Simulation summary

With PET-OMAD-S (machine-learned potential), we obtain for Mo2W (P-3m1) (+1.2% uniaxial strain along [0001]) a volume of 15.5 Å³/atom.

Calculations on Ta2Nb4C3 (P-3m1) (-0.75% uniaxial strain along [1-100]) with rev-vdW-DF2 yield a volume of 14.0 Å³/atom.

Calculations on fluorite-type Al2Cu (Fm-3m) (+3% biaxial strain in the (001) plane) with PBE yield a volume of 16.8 Å³/atom. Experimentally, unstrained Al2Cu (I4/mcm) has a volume of 14.96 Å³/atom (diffraction).

Calculations on ordered AlP0.75As0.25 (I-42m) (+1% biaxial strain in the (001) plane) with GFN1-xTB (tight binding) yield a volume of 21.6 Å³/atom.

Calculations on GaInSc2Se6 (P-3m1) with PBE yield a volume of 26.7 Å³/atom.

With vdW-DF, we obtain for body-centered cubic rubidium a volume of 75.3 Å³/atom. Experiment gives Rb (Im-3m) a volume of 87.10 Å³/atom (5 K, diffraction).

With SevenNet-0 (machine-learned potential), we obtain for InN3Sc2 (P-3m1) (+0.8% biaxial strain in the (0001) plane) a volume of 12.0 Å³/atom.

Calculations on BaMgO8P2Rb2 (P-3m1) with PBEsol yield a volume of 13.8 Å³/atom.

Calculations on AlO3V (R32) (+1% uniaxial strain along [11-20]) with MACE-MPA-0 (machine-learned potential) yield a volume of 9.7 Å³/atom.

With SevenNet-0 (machine-learned potential), we obtain for copper antimony ditelluride (P-4m2) a volume of 33.1 Å³/atom.

Calculations on CdS3Zn2 (P3m1) (-1.2% biaxial strain in the (0001) plane) with PET-MAD-S 1.6 (machine-learned potential) yield a volume of 21.1 Å³/atom.

With PBEsol, we obtain for N2NbZr (P-6m2) (-1% biaxial strain in the (0001) plane) a volume of 10.9 Å³/atom.